First-principles data

BaAu₂GeSn (P4/nmm)
functional: DFT-PBEsol
density of states within about 0.4 eV of the Fermi level: 0.426 states/eV per atom

Sc₅SeS₅ (P1̄), point defect Hf(Sc) (site 2 of 3), 1 in 15
functional: DFT (r2SCAN)
substitution energy: 1.48 eV

Ca₂Zn₂Bi₃ (P1̄), point defect Pb(Bi) (next to 1 Bi, 6 Ca and 1 Zn), 1 in 12
functional: r2SCAN+SOC
density of states within about 0.4 eV of the Fermi level: 0.159 states/eV per atom

Co2Pt3NiAu2 (P-1)
functional: EAM (force field)
remark: doubtful: it relaxed to a cell whose proportions differ from the given one's by over 8%
volume: 13.7 Å³ per atom

PuZn₂ (Fd3̄m), point defect Hf(Pu), 1 in 8
functional: PET-OMat-S (machine-learned potential)
substitution energy: 0.34 eV

Ti₅Ni₃ (Im3̄m)
functional: MACE-MPA-0 (machine-learned potential)
volume: 14.2 Å³ per atom

ZrZn₃ (P6₃/mmc), neutral point defect v(Zn), 24-atom cell
functional: DFT-PBEsol
density of states within about 0.4 eV of the Fermi level: 0.443 states/eV per atom

fluorite CaF₂, point defect Cr(Ca), 1 in 8
functional: mBEEF
remark: doubtful: it includes the strain energy of another functional's geometry
substitution energy: 5.34 eV

La₈IrPt₅ (I4̄), neutral point defect Ir(Pt) (site 2 of 2), 28-atom cell
functional: DFT (r2SCAN)
mean outward shift of the defect site's first shell of neighbours: -0.076 Å
largest shift of a host atom: 0.096 Å

Cs3InBr4 (I4/mmm)
functional: hybrid DFT (HSE06)
formation energy: -1.65 eV per atom

LaTaGe (P4/nmm), point defect Si(Ge), 1 in 8
functional: PET-MAD-S 1.6 (machine-learned potential)
substitution energy: 0.06 eV

MgZrSb, (100)-oriented slab, about 11 Å thick (on the ordered crystal's own axes)
functional: HSEsol
computed band gap: 0.00 eV

Ta₂Al₃ (100) surface (Fdd2), 4.6 Å film
functional: hybrid DFT (HSE06)
computed band gap: 0.00 eV

WC-type MoN (P-6m2), Sb substituting for Mo, 5.56% Sb
functional: hybrid DFT (HSE06)
density of states within about 0.4 eV of the Fermi level: 0.405 states/eV per atom

Ba3Sn2O7 (I4/mmm), Fe substituting for Sn, 1 in 4
functional: hybrid DFT (HSE06)
computed widest gap near the Fermi level: 1.135 eV
computed gap between filled and empty levels: 0.789 eV
net spin moment of the cell: 4 μB
largest spin moment on one atom: 3.629 μB

Mo
functional: DFT-PBEsol
volume: 15.4 Å³ per atom
experimental value: volume = 15.57 Å³/atom (diffraction)

Sc₄IrCo₂ (R3̄m), neutral point defect Ir(Sc) (11-fold site), 28-atom cell
functional: DFT-PBEsol
density of states within about 0.4 eV of the Fermi level: 0.660 states/eV per atom

GaAl5 (P-6m2), (11-20) surface, 7.1 Å film
functional: MS0
remark: doubtful
density of states within about 0.2 eV of the Fermi level: 0.527 states/eV per atom

Rb2NaHgF6 (I4/m), Ba substituting for Rb, 1 in 6
functional: hybrid DFT (HSE06)
substitution energy: -6.17 eV

Hf2NiSi2 (C2/m), (010) surface, 5.8 Å film
functional: SevenNet-0 (machine-learned potential)
surface energy: 2.09 J/m²

TiWAs₂ (Pmc2₁)
functional: DFT-PBEsol
density of states within about 0.4 eV of the Fermi level: 0.436 states/eV per atom

MnPt5P (P4/mmm)
functional: BEEF-vdW
computed band gap: 0.00 eV

V₄Al₃ (100) surface (I4/mmm), 6.2 Å film
functional: SevenNet-l3i5 (machine-learned potential)
surface energy: 2.13 J/m²

Ca2RhGeSn (C2/m), (010) surface, 4.4 Å film
functional: HSEsol
remark: doubtful: it includes the strain energy of another functional's geometry
surface energy: 1.10 J/m²

Nb11W5 (Pm-3m)
functional: r2SCAN+SOC
density of states within about 0.4 eV of the Fermi level: 0.990 states/eV per atom

LaNiGa3 (I4mm), Zn substituting for Ga (6-fold site), 1 in 15
functional: DFT-PBEsol
density of states within about 0.4 eV of the Fermi level: 0.529 states/eV per atom

Hf₄TiN₅ (I4/m)
functional: SevenNet-l3i5 (machine-learned potential)
remark: without LO-TO splitting
highest zone-center phonon frequency: 481 cm⁻¹

CuMoO₄-III
functional: r2SCAN+D3(BJ)-ATM
remark: not the ground state
computed widest gap near the Fermi level: 0.714 eV
computed gap between filled and empty levels: 0.714 eV

Co₂B (I4/mcm), point defect N(B), 1 in 8
functional: hybrid DFT (HSE06)
remark: doubtful: the cell isn't fully relaxed
substitution energy: 1.85 eV

Ga2B3N5 (Cm), neutral Ga vacancy (site 2 of 2), 30-atom cell
functional: rMS-RPBEl
computed widest gap near the Fermi level: 2.282 eV
computed gap between filled and empty levels: 0.213 eV

SrScCuSSe₂ (110) surface (Cmcm), 7.5 Å film
functional: hybrid DFT (HSE06)
ionization potential: 5.39 eV

In2Ga2P3As (Amm2), Ti substituting for In, 1 in 8
functional: hybrid DFT (HSE06)
computed gap between filled and empty levels: 1.495 eV
net spin moment of the cell: 1 μB
largest spin moment on one atom: 0.838 μB